compound & symmetry & system & observed & functional & remark & result \\
\hline
La2YSc intermetallic & R3m & (11-20)-oriented surface, 3.5 Å thick & - & BEEF-vdW & - & average DOS within approximately ±0.2 eV of the Fermi level 2.738 states/eV per atom \\
scheelite-type CaMoO4 & I41/a & Lu substituting for Mo, 12.5% Lu & undoped CaMoO4 (I41/a): band gap = 4.76 eV (single crystal, optical absorption edge) & HSE06 & - & theoretical widest DOS gap near the Fermi level EF 2.389 eV; theoretical energy separation between the highest filled and lowest empty states 1.022 eV; total spin moment per cell 3 Bohr magnetons; largest single-site spin moment (m_max) 0.654 Bohr magnetons \\
titanium ruthenium iron germanide (TiRuFeGe) & F-43m & Tl(Ge) center, 1 in every 8 substituted & - & r2SCAN & - & unit-cell edge length a 5.948 angstrom; average distance from the impurity site to the 8 nearest atoms 2.663 angstrom; relative variation of the volume per atom 2.084 % \\
BaPdZnAl intermetallic & R3m & (11-20)-oriented surface, 4.4 Å thick & - & r2SCAN & - & surface energy σ 0.87 J/m^2 \\
β-diniobium carbide & - & - & - & r²SCAN+SOC & - & average DOS within approximately ±0.2 eV of the Fermi level 0.416 states/eV per atom \\
L21 HfAu2In & - & Sn(In) center, 1 in every 8 substituted & - & r2SCAN & - & unit-cell edge length a 6.744 angstrom; average distance from the impurity site to the 8 nearest atoms 2.962 angstrom; relative variation of the volume per atom 0.401 % \\
zirconium carbide (Zr3C2) & R-3m & (11-20)-oriented surface, 9.9 Å thick & - & r2SCAN & - & mean nearest-neighbour distance 2.211 angstrom; film thickness t from the outermost nuclear positions 8.200 angstrom; minimum distance between any two atoms 2.095 angstrom \\
magnesium cadmium zinc telluride (MgCdZn2Te4) & P3m1 & Se(Te) center (next to 4 Zn), 1 in every 16 substituted & - & r2SCAN & - & unit-cell edge length a 4.423 angstrom; cell length c 14.68 angstrom; average distance from the impurity site to the 4 nearest atoms 2.555 angstrom; relative variation of the volume per atom -1.274 % \\
Bi5 S4 Sb1 Te5 & Cm & - & - & r²SCAN+D3(BJ) & - & electron effective mass 0.19 mₑ \\
barium zirconium titanium oxide (Ba3Zr2TiO9) & P-3m1 & Gd(Ba) center (site 2 of 2), 1 in every 9 substituted & - & PBEsol & doubtful & total spin moment per cell 6.288 Bohr magnetons; largest single-site spin moment (m_max) 6.748 Bohr magnetons \\
YAg2Al & Fm-3m & Zn substituting for Ag, 1 in 32 & - & HSE06 & doubtful: the k-mesh, or the interpolation on it, may be too coarse & average DOS within approximately ±0.4 eV of the Fermi level 0.380 states/eV per atom \\
Rb2TeO2F4 & I4/m & (101) surface, 10.2 Å film & - & HSE06 & - & theoretical lowest direct bandgap 5.468 eV \\
V7W2Mo2 intermetallic & C2/m & (100)-oriented surface, 10.8 Å thick & - & HSE06 & - & E_vac − EF 3.42 eV \\
praseodymium bismuth oxide (Pr2BiO2) & I4/mmm & (101)-oriented surface, 7.6 Å thick & - & PBEsol & - & surface energy σ 0.89 J/m^2 \\
yttrium scandium arsenide (Y2ScAs2) & P4/mbm & neutral Va(Sc) center, 30-site supercell, all Δμ = 0 relative to the elemental phases & - & HSE06 & doubtful: it includes the strain energy of another functional's geometry & defect formation enthalpy ΔHf 1.76 eV \\
Hf4CuP & P4/mcc & (101) surface, 6.0 Å film & - & PBEsol & - & surface energy σ 2.08 J/m^2 \\
manganese iron cobalt boride (Mn2FeCo5B4) & Cm & neutral Mn(Co) center (site 4 of 5), supercell size: 36 atoms & - & PBEsol & - & mean radial displacement of the defect's first coordination shell (positive outward) -0.004 angstrom; maximum change in position of a host atom 0.055 angstrom \\
titanium tantalum silicide (TiTaSi) & P31m & As(Si) center (6-fold site), 1 in every 9 substituted & - & BEEF-vdW & doubtful: the average over energy may be far from the value at the Fermi level itself, and can even change the other way & average DOS within approximately ±0.4 eV of the Fermi level 0.832 states/eV per atom \\
Ta3Si2 & P4/mbm & - & - & MS-B86bl & - & mean atomic volume 15.6 A^3/atom \\
Ba3 Fe2 O5 Te1 & P4/mmm & neutral Va(O) center (site 1 of 2), 33-site supercell, all Δμ = 0 relative to the elemental phases & - & r²SCAN+rVV10 & not the ground state; doubtful: it includes the strain energy of another functional's geometry & defect formation enthalpy ΔHf 3.42 eV \\
YSc2In3N6 & Cm & O substituting for N (next to 3 In, 1 Sc and 2 Y), 8.33% O & - & r2SCAN & - & unit-cell edge length a 17.10 angstrom; cell length b 3.298 angstrom; cell length c 5.723 angstrom; average distance from the impurity site to the 6 nearest atoms 2.402 angstrom; relative variation of the volume per atom 0.681 % \\
La2IrPt3Ga4 intermetallic & P-4m2 & neutral H(i) center, 30-site supercell, all Δμ = 0 relative to the elemental phases & - & PBEsol & - & defect formation enthalpy ΔHf -0.09 eV \\
YCo4Sn2Ge4 & I-42m & - & - & PBEsol & - & average DOS within approximately ±0.4 eV of the Fermi level 0.518 states/eV per atom; Hill shear modulus 68.30 GPa; E_Hill 175.6 GPa; second-order elastic constant C11 254.6 GPa; second-order elastic constant C12 59.23 GPa; second-order elastic constant C13 89.44 GPa \\
pyrite-type lead dioxide & Pa-3 & S(O) center, 1 in every 32 substituted & - & r2SCAN & - & unit-cell edge length a 5.398 angstrom; average distance from the impurity site to the 3 nearest atoms 2.540 angstrom; relative variation of the volume per atom 1.765 % \\